1. Cu₄In₃GaO₈ (P2/m), substitutional S on the O site (SO) (site 3 of 4), site fraction 1/16: DD-RSH-CAM calculated widest gap near the Fermi level 2.575 eV, calculated gap between filled and empty levels 2.575 eV
2. Sc₃ZrO (Cm), neutral O-site vacancy (VO) (next to 5 Sc and 1 Zr), 30-site supercell: HSEsol density of states within about 0.4 eV of the Fermi level 0.806 states/eV per atom
3. HfZr₂Se₃Te₃ (Cm): HSE06+D3(BJ) (remark: doubtful: it includes the strain energy of another functional's geometry) formation energy -1.25 eV per atom
4. InGa₇AsSb₇ (R3m), neutral Sb-site vacancy (VSb) (site 1 of 7), 48-site supercell: GGA-PBEsol mean outward shift of the defect site's first shell of neighbours -0.698 Å, largest shift of a host atom 1.694 Å
5. TaW₄Mo₃ (Pmmm): r²SCAN lattice constant a 3.170 Å, lattice constant b 4.494 Å, lattice constant c 8.996 Å
6. V₅Ru₆Zn (Cmmm), (010) surface plane, thickness t = 6.3 Å: SG4 (remark: doubtful: it includes the strain energy of another functional's geometry) surface energy 3.14 J/m²
7. PtSeTe (C2/m), (010) surface, 9.9 Å film: mBEEF (remark: doubtful: it includes the strain energy of another functional's geometry) surface energy 0.82 J/m²
8. Mo2GaC MAX phase (P63/mmc): HSE density of states within about 0.4 eV of the Fermi level 0.434 states/eV per atom
9. HfZr₃Sb₂P₂ (P3m1), neutral Hf antisite on the Sb site (HfSb) (next to 3 Hf and 3 Zr), 32 atoms per supercell, pure elements as reference: r²SCAN formation energy 4.92 eV
10. ZrTaSi (P4/nmm), neutral Ta-site vacancy (VTa), 24-site supercell: r²SCAN mean outward shift of the defect site's first shell of neighbours -0.080 Å, largest shift of a host atom 0.190 Å
11. Ti₂NbMo₃N₆ (R3), substitutional W on the Ti site (WTi) (site 1 of 2), site fraction 1/8: HSE (remark: doubtful) substitution energy 2.92 eV
12. CoPdNi2 (P4/mmm), (110) surface, 9.1 Å film: DFT-LDA density of states within about 0.2 eV of the Fermi level 1.345 states/eV per atom, spin polarisation near the Fermi level -68.69 %, largest spin moment on one atom 1.884 μB
13. scheelite-type strontium chromate(VI), (001) surface plane, thickness t = 12.3 Å: MS1 electron affinity 4.36 eV
14. MgRh₄Ge₆ (I4̄2m), (001) surface plane, thickness t = 4.5 Å: r2SCAN+SOC work function 5.00 eV
15. KLi₂Sb (Pmmn): r²SCAN mean electron effective mass 0.30 electron masses
16. FeSeO₄ (ferrous selenate) (Pmn2₁), (100) surface plane, thickness t = 11.9 Å: HSE (remark: not the ground state) largest spin moment on one atom 3.584 μB
17. Nb2CSi (P63/mmc), (11-20) surface, 4.8 Å film: GGA-PBEsol surface energy 2.65 J/m²
18. Zr2Ta2MoC5 (Imm2): GGA-PBEsol (remark: doubtful: it relaxed to a cell whose proportions differ from the given one's by over 8%) density of states within about 0.4 eV of the Fermi level 0.344 states/eV per atom
19. Gd₂Au₂Sn (P4/mbm), (100) surface plane, thickness t = 3.9 Å: WC spin polarisation near the Fermi level -28.76 %, largest spin moment on one atom 6.934 μB
20. BaIrCu (C2/m): HSE density of states within about 0.4 eV of the Fermi level 0.283 states/eV per atom
21. La₃Ga₄Cl (I4/mcm), substitutional Se on the Cl site (SeCl), site fraction 1/4: r²SCAN lattice constant a 8.211 Å, lattice constant c 11.48 Å, mean distance from the doped site to its 6 nearest neighbours 2.997 Å, change in volume per atom 0.808 %
22. MgZrIrIn (F4̄3m), (110) surface plane, thickness t = 6.9 Å: DFT-LDA calculated band gap 0.00 eV
23. BeCd₂SeTe₂ (Imm2), (010) surface plane, thickness t = 6.4 Å: HSEsol calculated smallest direct gap 1.883 eV
24. Nb₁₃Pd₃ (Amm2), substitutional Hf on the Nb site (HfNb) (site 5 of 7), site fraction 1/26: WC density of states within about 0.4 eV of the Fermi level 0.927 states/eV per atom
25. Zn5Cd3Te8 (P1): GW (G₀W₀@r2SCAN) calculated band gap 1.94 eV
26. LaCo2BP (I4mm): OFR2 density of states within about 0.4 eV of the Fermi level 0.609 states/eV per atom
27. Ca4PBr5 (C2/m), (010) surface, 6.2 Å film: HSE electron affinity 2.59 eV
28. Ni₂AgSn (Ama2): GGA-PBEsol volume 14.3 Å³ per atom
29. Ti2ZrMoSe7Te (Pm): HSE (remark: doubtful: it includes the strain energy of another functional's geometry) energy of mixing from Ti2Zr2Se7Te and Ti2Mo2Se7Te in the Pm structure 42.47 meV/atom
30. La₂MnIr₃P₄ (P4̄m2): r²SCAN lattice constant a 4.202 Å, lattice constant c 9.502 Å
31. BaTiO₃ (barium titanium oxide) (Amm2), substitutional Ir on the Ti site (IrTi), 12.5% Ir doping: M06-SX (remark: doubtful) calculated widest gap near the Fermi level 1.716 eV [experimental value: undoped BaTiO3 (P4mm): band gap 3.2 eV]
32. SrIrCoSi₂ (I4̄m2): SevenNet-0 (machine-learned potential) (remark: without LO-TO splitting) highest zone-center phonon frequency 364 cm⁻¹